AuGaTe₂ [R3̄m, no. 166], under 4 GPa
functional: PBE+D3
D(E) averaged from about 0.2 eV below to about 0.2 eV above E_F: 0.457 states/eV per atom
average electron speed at the Fermi level: 8.993 10⁵ m/s

Sr₂TiTaO₆ [P4/mmm, no. 123], +3% [100] uniaxial strain
functional: r²SCAN
D(E) averaged from about 0.2 eV below to about 0.2 eV above E_F: 0.219 states/eV per atom

Heusler VCo₂Sn
functional: PBE
D(E) averaged from about 0.2 eV below to about 0.2 eV above E_F: 0.915 states/eV per atom
average electron speed at the Fermi level: 1.668 10⁵ m/s
spin polarisation in the vicinity of the Fermi level: 89.56 %
largest local spin magnetic moment μ_spin: 1.047 μ_B

MoSiC2 [R3m], -1.2% biaxial strain in the (10-10) plane
functional: PBE
D(E) averaged from about 0.2 eV below to about 0.2 eV above E_F: 0.407 states/eV per atom
average electron speed at the Fermi level: 2.971 10⁵ m/s
E_strain: 4.395 meV per atom
mean biaxial stress (tension positive): -4.878 GPa

η-AuSn4 [Ccce], +1% biaxial strain in the (001) plane, other dimensions held
functional: r²SCAN
D(E) averaged from about 0.2 eV below to about 0.2 eV above E_F: 0.419 states/eV per atom
E_strain: 2.263 meV per atom
mean biaxial stress (tension positive): 1.303 GPa

Ti2WGe6 [C222], +3% biaxial strain in the (001) plane, other dimensions held
functional: PBEsol
D(E) averaged from about 0.2 eV below to about 0.2 eV above E_F: 0.339 states/eV per atom
E_strain: 26.73 meV per atom
mean biaxial stress (tension positive): 8.827 GPa

ZnSnN₂ [P6̄m2, no. 187]
functional: PBE+D3(BJ)
D(E) averaged from about 0.2 eV below to about 0.2 eV above E_F: 0.266 states/eV per atom

rock-salt HfN [Fm3̄m, no. 225]
functional: rev-vdW-DF2
D(E) averaged from about 0.2 eV below to about 0.2 eV above E_F: 0.310 states/eV per atom
average electron speed at the Fermi level: 10.73 10⁵ m/s

MnS [P4/nmm, no. 129], under 2 GPa
functional: PBEsol
D(E) averaged from about 0.2 eV below to about 0.2 eV above E_F: 0.713 states/eV per atom
average electron speed at the Fermi level: 2.620 10⁵ m/s
spin polarisation in the vicinity of the Fermi level: -17.13 %
largest local spin magnetic moment μ_spin: 1.169 μ_B
relative enthalpy ΔH (vs. NiAs-type): 19.88 meV per atom
expt.: MnS (α, Fm-3m) at ambient pressure: ordered moment 5 μB (for Mn, low temperature, neutron diffraction)

HfSi [Cmmm, no. 65], same cell size and shape as NbSi
functional: r²SCAN
D(E) averaged from about 0.2 eV below to about 0.2 eV above E_F: 0.425 states/eV per atom
average electron speed at the Fermi level: 5.616 10⁵ m/s

Pb₂GeSi [R3m, no. 160]
functional: PBEsol
D(E) averaged from about 0.2 eV below to about 0.2 eV above E_F: 0.491 states/eV per atom
average electron speed at the Fermi level: 8.673 10⁵ m/s

LiLaAg₂ [P4/mmm, no. 123], +1.6% [110] uniaxial strain
functional: PW91
D(E) averaged from about 0.2 eV below to about 0.2 eV above E_F: 0.667 states/eV per atom
average electron speed at the Fermi level: 5.144 10⁵ m/s
E_strain: 0.515 meV per atom
uniaxial stress (tension positive): 0.483 GPa

KIn₂CSb [P4mm, no. 99]
functional: PBE
remark: doubtful
D(E) averaged from about 0.2 eV below to about 0.2 eV above E_F: 0.315 states/eV per atom

CSi₂ [P3̄m1, no. 164]
functional: PBE
D(E) averaged from about 0.2 eV below to about 0.2 eV above E_F: 0.207 states/eV per atom

TiSnTe4 [P2/m], on the lattice of ZrSnTe4
functional: LDA
D(E) averaged from about 0.2 eV below to about 0.2 eV above E_F: 0.564 states/eV per atom

MnCoFe₃Ni₃ [P4̄m2, no. 115], same cell size and shape as MnCoPt₃Ni₃
functional: LDA
remark: doubtful
D(E) averaged from about 0.2 eV below to about 0.2 eV above E_F: 0.907 states/eV per atom
spin polarisation in the vicinity of the Fermi level: -35.21 %
largest local spin magnetic moment μ_spin: 3.187 μ_B

RuCuAl₄ [P4/mmm, no. 123], +1.5% (110) biaxial strain
functional: PBEsol
D(E) averaged from about 0.2 eV below to about 0.2 eV above E_F: 0.360 states/eV per atom
E_strain: 4.435 meV per atom
mean biaxial stress (tension positive): 2.986 GPa

alpha-Sn [Fd3̄m, no. 227], +1% (111) biaxial strain, out-of-plane dimension fixed
functional: PBEsol
D(E) averaged from about 0.2 eV below to about 0.2 eV above E_F: 0.057 states/eV per atom

MoN [P6₃/mmc, no. 194]
functional: PBEsol
D(E) averaged from about 0.2 eV below to about 0.2 eV above E_F: 0.375 states/eV per atom

Nb₄VN₅ [P6̄m2, no. 187]
functional: revTPSS
D(E) averaged from about 0.2 eV below to about 0.2 eV above E_F: 0.125 states/eV per atom

RuNiAl4 [I4/mmm]
functional: PBE
D(E) averaged from about 0.2 eV below to about 0.2 eV above E_F: 0.452 states/eV per atom

TiCoAl₂ [Fm3̄m, no. 225]
functional: r²SCAN
D(E) averaged from about 0.2 eV below to about 0.2 eV above E_F: 0.784 states/eV per atom
average electron speed at the Fermi level: 2.686 10⁵ m/s
spin polarisation in the vicinity of the Fermi level: 53.95 %
largest local spin magnetic moment μ_spin: 0.826 μ_B

Fe₃Sn [P6₃/mmc, no. 194], ferromagnetic order
functional: WC
D(E) averaged from about 0.2 eV below to about 0.2 eV above E_F: 0.640 states/eV per atom
spin polarisation in the vicinity of the Fermi level: -7.63 %
largest local spin magnetic moment μ_spin: 2.170 μ_B
expt.: Fe3Sn (P63/mmc): ordered moment 2.27 μB (single crystal, for Fe, 2 K, SQUID saturation magnetisation per Fe)

CoNiAl₂ [Cmmm, no. 65], +1% (001) biaxial strain, out-of-plane dimension fixed
functional: PBE
D(E) averaged from about 0.2 eV below to about 0.2 eV above E_F: 0.657 states/eV per atom
E_strain: 2.588 meV per atom
mean biaxial stress (tension positive): 3.436 GPa

W₃Mo₂ [Fmmm, no. 69], +2% (001) biaxial strain, out-of-plane dimension fixed
functional: PBE
D(E) averaged from about 0.2 eV below to about 0.2 eV above E_F: 0.523 states/eV per atom
E_strain: 25.19 meV per atom
mean biaxial stress (tension positive): 11.98 GPa

cubic ZrN, -0.75% (001) biaxial strain
functional: PBE
D(E) averaged from about 0.2 eV below to about 0.2 eV above E_F: 0.334 states/eV per atom
average electron speed at the Fermi level: 10.11 10⁵ m/s
E_strain: 2.577 meV per atom
mean biaxial stress (tension positive): -4.614 GPa

Sr₂TiNbO₆ [P4/mmm, no. 123], +2.4% (110) biaxial strain, out-of-plane dimension fixed
functional: PBEsol
D(E) averaged from about 0.2 eV below to about 0.2 eV above E_F: 0.223 states/eV per atom
E_strain: 18.01 meV per atom
mean biaxial stress (tension positive): 9.460 GPa

CrTiCN [P4/mmm], -1% uniaxial strain along [100]
functional: PW91
remark: not the ground state
D(E) averaged from about 0.2 eV below to about 0.2 eV above E_F: 0.591 states/eV per atom
average electron speed at the Fermi level: 3.376 10⁵ m/s
spin polarisation in the vicinity of the Fermi level: 45.98 %
largest local spin magnetic moment μ_spin: 1.806 μ_B

Hg₂SbI [P3m1, no. 156], same cell size and shape as Hg₂AsI
functional: PBEsol
D(E) averaged from about 0.2 eV below to about 0.2 eV above E_F: 0.390 states/eV per atom
average electron speed at the Fermi level: 7.144 10⁵ m/s

TeMoO₆, two-dimensional structure
functional: PBE
remark: doubtful
D(E) averaged from about 0.2 eV below to about 0.2 eV above E_F: 0.192 states/eV per atom

WP [P6₃/mmc, no. 194]
functional: TPSS
D(E) averaged from about 0.2 eV below to about 0.2 eV above E_F: 0.378 states/eV per atom
average electron speed at the Fermi level: 6.846 10⁵ m/s

PtSiCSn [P3m1, no. 156], under 9 GPa
functional: r2SCAN+SOC
D(E) averaged from about 0.2 eV below to about 0.2 eV above E_F: 0.263 states/eV per atom